First-principles data

When In3AlN2Sb2 (No. 6) is calculated with DFT (PBEsol), the volume per atom is 20 Å3/atom. When HfPbO4 (No. 119) (fixed HfSnO4 cell) is calculated with M11, the calculated bandgap is 8.2 eV. When Na3HF2 (No. 71) is calculated with r²SCAN+D3(BJ), the conduction-band effective mass is 0.71 m₀. When BaSb2O6 (Pbam) is calculated with HISS, the lowest optical-branch frequency at the BZ center (negative for an imaginary mode) is 71.73 cm-1. We ran r2SCAN meta-GGA on scheelite SrWO4 (remark: doubtful: it includes the strain energy of another functional's geometry) and found that its ΔE_f is -2.9 eV atom⁻¹. In experiments on SrWO4 (I41/a), the formation enthalpy is -1639 kJ/mol (298 K, Barin's thermochemical tables). We ran HSE06 hybrid DFT on SrErIr4 (No. 216) (remark: doubtful: the run may have ended in a false, metastable or unconverged electronic or spin state) and found that its total magnetic moment per atom is 0.4 μB/atom. We ran MACE-MPA-0 (machine-learned potential) on BAl4PSb4 (No. 160) and found that its volume per atom is 26 Å3/atom. We ran vdW-DF-cx on CuPtAl2 (No. 65) (remark: doubtful) and found that its Fermi velocity averaged over the Fermi surface is 10.48 10⁵ m/s. We ran PET-OMAD-S (machine-learned potential) on LiHTe (No. 40) (remark: doubtful: it relaxed to a cell whose proportions differ from the given one's by over 8%; without LO-TO splitting) and found that its ω_max(Γ) is 1959 cm-1. When Hg2GeSiAs4 (No. 82) (under uniaxial strain of -2% in the [001] direction) is calculated with r2SCAN meta-GGA, the strain energy E_s is 1.533 meV atom⁻¹ and the stress along the uniaxial loading direction (positive for tension) is -0.967 GPa. We ran r2SCAN meta-GGA on PtPdGeSi (No. 31) and found that its DOS near E_F (about ±0.2 eV) is 0.245 states/eV per atom. When TiOsCoGa (No. 216) is calculated with DFT (PBEsol), the incompressibility is 235 GPa. When γ-Ge3N4 (Fd-3m) (at 5 GPa) is calculated with r2SCAN meta-GGA, the static dielectric constant κ is 14. In the lab, Ge3N4 (amorphous) shows a static permittivity of 8 (CVD film). When MgSn (P-6m2) is calculated with rMS-RPBEl, the volume per atom is 24 Å3/atom. When Ca4Cd2SbAsBi2 (No. 8) is calculated with DFT-LDA (remark: doubtful: it includes the strain energy of another functional's geometry), the ΔE_f is -0.8 eV atom⁻¹. We ran PBEsol+DMFT on YMn2Zn (R3m) and found that its largest screened d-shell local moment in the paramagnetic phase is 0.505 μ_B, its maximum short-time (τ = 0) d-shell moment is 2.119 μ_B and its quasiparticle mass enhancement 1/Z is 1.438.